r²SCAN+D3(BJ)-ATM+SOC run on In₃PAsSb (Imm2, No. 44) finished: atomic volume = 29 A^3/atom
TPSSh run on HfSrO₃ (R3̄, No. 148), +2% biaxial strain parallel to (0001), zero out-of-plane strain finished: theoretical E_g (direct) = 5.473 eV; vs experiment: HfSrO3 (Pnma): band gap = 6.1 eV (film, spectroscopic ellipsometry)